Nb2GaC (P63/mmc): calculated and measured properties

Lattice constant a. Calculations give 3.094 Å with DFT-LDA. Measurements give 3.13 Å (powder) and 3.131 Å (Cr2AlC type).

Density. Calculations give 8.041 g/cm³ with DFT-LDA. Experiment gives 7.73 g/cm³ (theoretical density from lattice parameters).

Lattice constant c. Calculations give 13.33 Å with DFT-LDA. Measurements give 13.56 Å (powder).